First-principles data

3R-molybdenum(IV) selenide, under uniaxial strain of -0.8% in the [0001] direction | r²SCAN+D3(BJ) (remark: without LO-TO splitting) | highest-frequency Γ mode without LO–TO splitting: 354 cm^-1; vs expt.: MoSe2 (bilayer, P63/mmc): highest zone-centre phonon = 354 cm⁻¹ (few layers, 2 layers, 4 K, near-resonant Raman)
wurtzite cadmium(II) sulfide, +2.25% shear deformation between [0001] and [1-100] | vdW-DF-cx (remark: without LO-TO splitting) | highest-frequency Γ mode without LO–TO splitting: 296 cm^-1; vs expt.: CdS (F-43m): highest zone-centre phonon = 246 cm⁻¹ (film, 4.1 nm, 100 K, in situ resonant Raman)
Ti2Mo2Se5Te3 (P3m1) | rVV10 (remark: without LO-TO splitting) | highest-frequency Γ mode without LO–TO splitting: 310 cm^-1
tetragonal Ag<sub>2</sub>LiSbS<sub>4</sub> (I-4, tetragonal) | PET-OMat-S (machine-learned potential) (remark: without LO-TO splitting) | highest-frequency Γ mode without LO–TO splitting: 340 cm^-1
tetragonal HgRuZr<sub>2</sub> (P4/mmm, tetragonal) | HSE06 (remark: without LO-TO splitting) | highest-frequency Γ mode without LO–TO splitting: 229 cm^-1
monoclinic Tl<sub>3</sub>OCl (C2/m, monoclinic) | r²SCAN+rVV10 (remark: without LO-TO splitting) | highest-frequency Γ mode without LO–TO splitting: 286 cm^-1
rhombohedral B<sub>5</sub>PAs<sub>3</sub>Sb (R3m, rhombohedral) | GFN1-xTB (tight binding) (remark: without LO-TO splitting) | highest-frequency Γ mode without LO–TO splitting: 766 cm^-1
monoclinic cadmium tetraphosphide (P2<sub>1</sub>/c, monoclinic) | LDA (remark: without LO-TO splitting) | highest-frequency Γ mode without LO–TO splitting: 472 cm^-1
ZrPdAuSn (F-43m) | HSE06 (remark: without LO-TO splitting) | highest-frequency Γ mode without LO–TO splitting: 148 cm^-1
Cs2Sn2PSb (P3m1) | MACE-MPA-0 (machine-learned potential) (remark: without LO-TO splitting) | highest-frequency Γ mode without LO–TO splitting: 230 cm^-1
trigonal SnGe<sub>8</sub>Si<sub>3</sub> (P3m1, trigonal) | HSE06 (remark: without LO-TO splitting) | highest-frequency Γ mode without LO–TO splitting: 403 cm^-1
trigonal MoTiSi<sub>3</sub>C<sub>5</sub> (P3m1, trigonal), +2% (0001) biaxial strain | PBEsol (remark: without LO-TO splitting) | highest-frequency Γ mode without LO–TO splitting: 793 cm^-1
rhombohedral TlYK<sub>2</sub>I<sub>6</sub> (R3, rhombohedral) | r²SCAN (remark: without LO-TO splitting) | highest-frequency Γ mode without LO–TO splitting: 151 cm^-1
orthorhombic PdTl<sub>2</sub>Cl<sub>3</sub>Br (Amm2, orthorhombic) | MACE-MPA-0 (machine-learned potential) (remark: without LO-TO splitting) | highest-frequency Γ mode without LO–TO splitting: 299 cm^-1
rhombohedral AgNi<sub>2</sub>Fe (R-3m, rhombohedral) | PBEsol (remark: without LO-TO splitting) | highest-frequency Γ mode without LO–TO splitting: 305 cm^-1
cubic Nb<sub>2</sub>HfO<sub>7</sub> (Pa-3, cubic) | PET-OMAD-S+D3(BJ) (machine-learned potential) (remark: without LO-TO splitting) | highest-frequency Γ mode without LO–TO splitting: 986 cm^-1